First-principles data

## Na3WO4Cl (P4/nmm)
r2SCAN+D4 results
E_f: -2.30 eV/atom

## yellow InCl
DFT (PBE) results
E_f: -0.86 eV/atom
experiment: formation enthalpy = -186 kJ/mol (298 K)

## zinc-blende CdTe (F-43m)
HSE06, corrected for spin-orbit coupling results
E_f: -0.58 eV/atom
experiment: formation enthalpy = -102.6 kJ/mol (298 K)

## orthorhombic SiS2 (Ibam)
vdW-DF-cx results
E_f: -0.66 eV/atom
experiment: formation enthalpy = -250.6 kJ/mol (298 K)

## α-SnS (Pnma)
PBE+D3 results
E_f: -0.53 eV/atom
experiment: formation enthalpy = -25 kcal/mol (298 K)

## NaAlGe (P4/nmm)
optB86b-vdW results
E_f: -0.22 eV/atom

## rhombohedral InF3 (R-3c)
BEEF-vdW results
E_f: -2.62 eV/atom
experiment: formation enthalpy = -1189.9 kJ/mol (298 K)

## trogtalite (CoSe2)
rVV10 results
E_f: -0.23 eV/atom
experiment: formation enthalpy = -105.5 kJ/mol (298.15 K, selected mean of calorimetric and electrochemical cell values)

## CoGa3 (P42/mnm)
OFR2 results
E_f: -0.24 eV/atom
experiment: formation enthalpy = -118 kJ/mol, or -0.305 eV per atom (give or take 0.023, by high-temperature direct synthesis calorimetry)

## HfMo2 (Fd-3m)
vdW-DF-cx results
E_f: -0.15 eV/atom
experiment: formation enthalpy = -19.2 kJ/mol (powder, high-temperature direct synthesis calorimetry)

## 2H-WSe2 (P63/mmc)
DFT (PBEsol) results
E_f: -0.60 eV/atom
experiment: formation enthalpy = -185.5 kJ/mol, or -0.6409 eV/atom (powder, 298.15 K, fluorine combustion calorimetry)

## C14 HfMn2 (P63/mmc)
r2SCANh results
E_f: -0.08 eV/atom
experiment: formation enthalpy = -60.9 kJ/mol (powder, high-temperature direct synthesis calorimetry)

## orthoferrite YbFeO3
r2SCAN+U results
E_f: -2.63 eV/atom

## tetragonal BaMn2Sb2 (I4/mmm)
r2SCAN+D3 results
remark: D3 may have made this false
E_f: -0.79 eV/atom

## EuRu4Sb12 (Im-3)
r2SCAN+rVV10 results
E_f: -0.37 eV/atom

## SrGa2O4 (P21/c)
revPBE results
E_f: -2.09 eV/atom